| formula | space group | system | expt. | theory | remark | result |
|---|---|---|---|---|---|---|
| Cu₂ZnSiS₄ (CZSiS) | P2₁/m | - | - | r²SCAN+rVV10 | - | compression modulus 52 GPa |
| BiIn₂O₃F₃ | P2/c | - | - | r²SCAN+rVV10 | - | calculated bandgap energy 2.70 eV |
| lutetium hafnium nitride (LuHfN₂) | I4₁/amd | (100) surface | - | DFT-r2SCAN | - | work function 1.68 eV |
| Ag3VTe4 | P-43m | - | - | DFT-HSE06 | - | calculated bandgap energy 1.20 eV |
| Zn₈TeSe₇ | F4̄3m | - | - | G0W0 with spin-orbit coupling | - | calculated bandgap energy 2.24 eV |
| barium protactinium oxide (Ba₂Pa₂O₇) | Fd3̄m | - | - | DFT-r2SCAN | - | V/N 17.8 Å³/atom |
| nickel tantalum oxide (Ni₃Ta₇O₂₀) | Cmm2 | - | - | DFT-r2SCAN | the magnetic order is undecided | magnetization M 0.17 μB per atom |
| hafnium titanium vanadium oxide (HfTi₂VO₆) | R3 | neutral missing oxygen atom, O-rich | - | DFT-r2SCAN | - | E_f 6.31 eV |
| Sr5Ta4O15 | P-3m1 | - | - | r²SCAN+rVV10 | - | equilibrium crystal shape (ECS) elongation 1; flatness of the equilibrium crystal habit 1.21; area fraction of the dominant facet family in the Wulff shape 29 %; mean surface energy of the equilibrium morphology 1.32 J/m^2; energy of formation of a 5 nm nanocrystal -3.236 eV atom⁻¹; sphericity of the Wulff shape 0.95 |
| WB₄ (tungsten tetraboride) | R3̄m | - | - | r²SCAN+rVV10 | - | enthalpy of formation -0.19 eV atom⁻¹ |
| Rh-Bi compound RhBi₂ | P31m | - | RhBi2 (P21/c): volume = 24.14 Å³/atom (diffraction) | r²SCAN+rVV10 | - | V/N 25.2 Å³/atom |
| Sr₂Pb₆La₄V₅S₂₂ | P1̄ | - | - | r²SCAN+rVV10 | - | enthalpy of formation -1.52 eV atom⁻¹ |
| (001)-oriented GeSeS surface | P2₁/c | - | - | r²SCAN+rVV10 | - | surface formation energy 0.10 J/m^2 |
| strontium aluminum telluride (SrAl₂Te₄) | I422 | substitutional antimony on the tellurium site | - | r²SCAN, against HSE06's band edges | - | donor transition level below the conduction band minimum 1.77 eV; acceptor ionization energy ΔEA from the valence band edge 1.07 eV; depth of the defect's deepest level from the nearer band edge 1.07 eV; photon energy at the acceptor emission maximum 0.75 eV; classical capture barrier height in the configuration coordinate diagram 0.36 eV |
| Rb7InBr4F4 | R3m | - | - | DFT-r2SCAN | - | compression modulus 19 GPa |
| strontium calcium chromium oxide (Sr₈Ca₇CrO₁₆) | P1̄ | - | - | DFT-r2SCAN | - | calculated density 4.33 g/cm³; energy relative to the most stable decomposition products 100 meV atom⁻¹; E_coh 5.36 eV atom⁻¹ |
| Ba2ZnP2 | Ibam | (010) surface | - | DFT-r2SCAN | - | surface formation energy 0.52 J/m^2 |
| Y₆Ge₂SiS₁₄ | P3 | - | - | DFT-r2SCAN | - | magnetization M 0.00 μB per atom |
| RaCd₃₀SeS₃₀ | R3̄ | - | - | r²SCANh | - | calculated bandgap energy 1.45 eV |
| CaGe₂O₅ | C2/c | - | - | DFT-r2SCAN | - | mean surface energy of the equilibrium morphology 0.61 J/m^2; area fraction of the dominant facet family in the Wulff shape 64 %; flatness of the equilibrium crystal habit 2.87; equilibrium crystal shape (ECS) elongation 1.29; sphericity of the Wulff shape 0.70; energy of formation of a 5 nm nanocrystal -2.129 eV atom⁻¹ |
| monoclinic Sr₂CdWO₆ | - | - | - | a hybrid's calculation of manganese's light (HSE06 ΔSCF on r²SCAN+U's structure, scaled to measurement) | - | luminescence energy of divalent manganese 1.8 eV |
| Ni₄In₂RhSbO₁₂ | R3 | - | - | DFT-r2SCAN | - | V/N 10.8 Å³/atom |
| silver gold vanadium oxide (AgAuV₂O₆) | C2/c | - | - | r²SCAN+U | - | V/N 14.9 Å³/atom |
| Ac₂MgSiN₄ | Pnma | - | - | r²SCAN+rVV10 | - | compression modulus 119 GPa |
| PbGeS₄ | P2₁/c | - | - | DFT-r2SCAN | - | enthalpy of formation -0.36 eV atom⁻¹ |
| KNa₂LaPd₆B₂ | R3m | - | - | DFT-r2SCAN | - | equilibrium crystal shape (ECS) elongation 1; flatness of the equilibrium crystal habit 2.12; area fraction of the dominant facet family in the Wulff shape 44 %; mean surface energy of the equilibrium morphology 0.64 J/m^2; energy of formation of a 5 nm nanocrystal -0.306 eV atom⁻¹; sphericity of the Wulff shape 0.85 |
| Mn-Fe-Al compound MnFe₃Al₄ | Im3̄m | no spin | - | DFT-r2SCAN | - | V/N 11.6 Å³/atom |
| antiperovskite Ca₃AuN | - | - | - | DFT-HSE06 | - | calculated bandgap energy 0.00 eV |
| LiBiO₃ (lithium bismuthate) | R3̄ | - | LiBiO3 (Pccn): optical gap = 1.7 eV (diffuse reflectance) | DFT-HSE06 | - | calculated bandgap energy 2.88 eV |
| Cs₆SbTe₅O₁₁F₇ | P1̄ | - | - | r²SCAN+rVV10 | - | enthalpy of formation -1.96 eV atom⁻¹ |
| dysprosium uranium oxide (DyUO₄) | I4₁/amd | - | - | DFT-r2SCAN | 4f moments left out | magnetization M 0.17 μB per atom |
| copper hafnium iodide (Cu₂HfI₆) | P2₁/c | - | - | r²SCAN+rVV10 | - | calculated density 5.52 g/cm³; energy relative to the most stable decomposition products 40 meV atom⁻¹; E_coh 3.24 eV atom⁻¹ |